{"compound": "face-centered cubic Pt", "method": "r2SCAN meta-GGA", "elastic modulus C44 [GPa]": 60.65, "Voigt-Reuss-Hill Poisson ratio ν_VRH": 0.408, "polycrystalline longitudinal sound velocity [km s⁻¹]": 4.028, "isotropic aggregate V_S [km s⁻¹]": 1.590, "θ_D from elastic constants [K]": 216.1, "expt.": "C44 = 77 GPa (extrapolated to 0 K), Poisson's ratio = 0.38 (293 K), longitudinal speed of sound = 3.96 km/s (298 K), transverse speed of sound = 1730 m/s, or 1.73 km/s (293 K), Debye temperature = 225 K"}
{"compound": "ScGaN2", "space_group": "P3m1", "system": "at 5 GPa", "method": "PET-OMat-S (machine-learned potential)", "elastic modulus C44 [GPa]": 55.27, "Voigt-Reuss-Hill Poisson ratio ν_VRH": 0.344, "polycrystalline longitudinal sound velocity [km s⁻¹]": 7.194, "isotropic aggregate V_S [km s⁻¹]": 3.509, "θ_D from elastic constants [K]": 501.7}
{"compound": "AuCu3OS", "space_group": "R3m", "system": "lattice fixed to that of AgCu3OS", "method": "DFT (PBE)", "elastic modulus C44 [GPa]": 16.90, "Voigt-Reuss-Hill Poisson ratio ν_VRH": 0.399, "polycrystalline longitudinal sound velocity [km s⁻¹]": 3.220, "isotropic aggregate V_S [km s⁻¹]": 1.319, "θ_D from elastic constants [K]": 172.2}
{"compound": "MgMnTe2", "space_group": "P3m1", "method": "PET-OMat-S+D3(BJ) (machine-learned potential)", "remark": "not the ground state", "elastic modulus C44 [GPa]": 7.76}